| Compound | Space group | System | Method | Remark | Result | experiment |
|---|---|---|---|---|---|---|
| Pt3Fe2Ni5 | P4/mmm | on the lattice of Mn3Fe2Ni5 | WC | - | density of electronic states g(E) within roughly 0.2 eV on either side of the Fermi level 1.110 states/eV per atom; spin polarization P close to the Fermi level -27.05 %; largest single-site spin moment (m_max) 2.784 μB | - |
| antifluorite disodium sulfide | Fm-3m, No. 225 | - | DFT-PBE | - | calculated band gap E_g 2.5 eV | - |
| hexagonal MnS (manganese monosulfide) | P63/mmc, No. 194 | at 7.5 GPa | DFT (r2SCAN) | - | net magnetization 0.0 Bohr magnetons per atom | - |
| HfZrN2 | P-6m2 | - | optB86b-vdW | - | formation energy -1.9 eV/atom | - |
| trigonal WMoS3Se | P3m1, No. 156 | +2% biaxial strain in the (0001) plane, other dimensions held | PET-MAD-S 1.6+D3(BJ) (machine-learned potential) | - | E_strained − E_unstrained 12.85 meV per atom; mean in-plane stress σ_∥ (positive = tensile) 5.355 GPa | - |
| tetragonal HfCoVSi2 | I-4m2, No. 119 | - | TPSS | doubtful: it includes the strain energy of another functional's geometry | formation energy -0.5 eV/atom | - |
| monoclinic LiFeTiO4 | C2, No. 5 | - | PBE0 | - | largest single-site spin moment (m_max) 4.133 μB | - |
| orthorhombic HfSi2O6 | C222, No. 21 | - | HSE06@PBE | - | calculated band gap E_g 6.8 eV | - |
| trigonal In3PAsSb | P3m1, No. 156 | - | PET-OMat-S (machine-learned potential) | - | elastic constant C44 19.44 GPa; ν (Hill average) 0.292; empirical-model Hv 3.275 GPa; isotropic aggregate V_P 3.789 km s⁻¹; polycrystalline shear wave velocity 2.053 km s⁻¹; Debye temperature from elastic constants 217.7 K | - |
| nitrate of potash phase IV | Pnma, No. 62 | +1% biaxial strain in the (001) plane | PET-OMAD-S (machine-learned potential) | - | mean atomic volume 16 A^3/atom | unstrained KNO3 (Pnma): volume = 15.96 Å³/atom (298 K, diffraction) |
| TaTiN | P4/nmm | -1% biaxial strain in the (100) plane | DFT-PBEsol | - | density of electronic states g(E) within roughly 0.2 eV on either side of the Fermi level 0.988 states/eV per atom | - |
| BaSrZr2O6 | Pmm2 | at 3 GPa | DFT-PBEsol | - | electron band mass 0.48 m₀ | - |
| tetragonal Ni6SbSe2 | I4mm, No. 107 | on the lattice of Ni6SbTe2 | WC | - | density of electronic states g(E) within roughly 0.2 eV on either side of the Fermi level 0.962 states/eV per atom | - |
| monoclinic Al3PAs2 | Cm, No. 8 | - | GFN1-xTB (tight binding) | - | mean atomic volume 21 A^3/atom | - |
| NaAgCl2 | P4/mmm | - | DFT-PBE | - | formation energy -1.2 eV/atom | - |
| trigonal Sc2InN3 | P-3m1, No. 164 | - | DFT-PBE | without LO-TO splitting | ω_max(Γ) 601 cm^-1 | - |
| orthorhombic PdIn3 | Immm, No. 71 | - | DFT (LDA) | doubtful: it includes the strain energy of another functional's geometry | formation energy -0.2 eV/atom | - |
| hexagonal cadmium(II) sulfide | - | -2% uniaxial strain along [11-20] | Stillinger-Weber (force field) | - | mean atomic volume 25 A^3/atom | unstrained CdS (P63mc): volume = 25.12 Å³/atom (diffraction) |
| trigonal Si2CGe | P3m1, No. 156 | +3% biaxial strain in the (0001) plane, other dimensions held | DFT-PBE | - | mean nearest-neighbour distance 2.088 Å; minimum first-shell coordination distance d_min of Ge 2.303 Å; longest Ge bond length in the first coordination shell 2.429 Å | - |
| cubic lanthanum aluminum oxide | - | +1.12% shear strain between [001] and [110] | DFT (r2SCAN) | - | electron band mass 0.55 m₀ | - |
| orthorhombic SrV2As2O10 | Fdd2, No. 43 | - | PBE+U | - | formation energy -2.3 eV/atom | - |
| tetragonal SrSnHf2O6 | P4/mmm, No. 123 | - | DFT (LDA) | doubtful: it includes the strain energy of another functional's geometry | formation energy -3.2 eV/atom | - |
| hexagonal MgHfInC | P-6m2, No. 187 | - | DFT-PBEsol | - | density of electronic states g(E) within roughly 0.2 eV on either side of the Fermi level 0.289 states/eV per atom | - |
| orthorhombic LiAuO | Fddd, No. 70 | - | DFT-PBE | - | ρ 9.147 g/cm^3; mean nearest-neighbour distance 2.010 Å; unit cell dimension a 7.573 Å; b 8.597 Å; lattice constant c 9.811 Å; ⟨d_NN⟩ (O site, 6-fold coordination) 2.185 Å | - |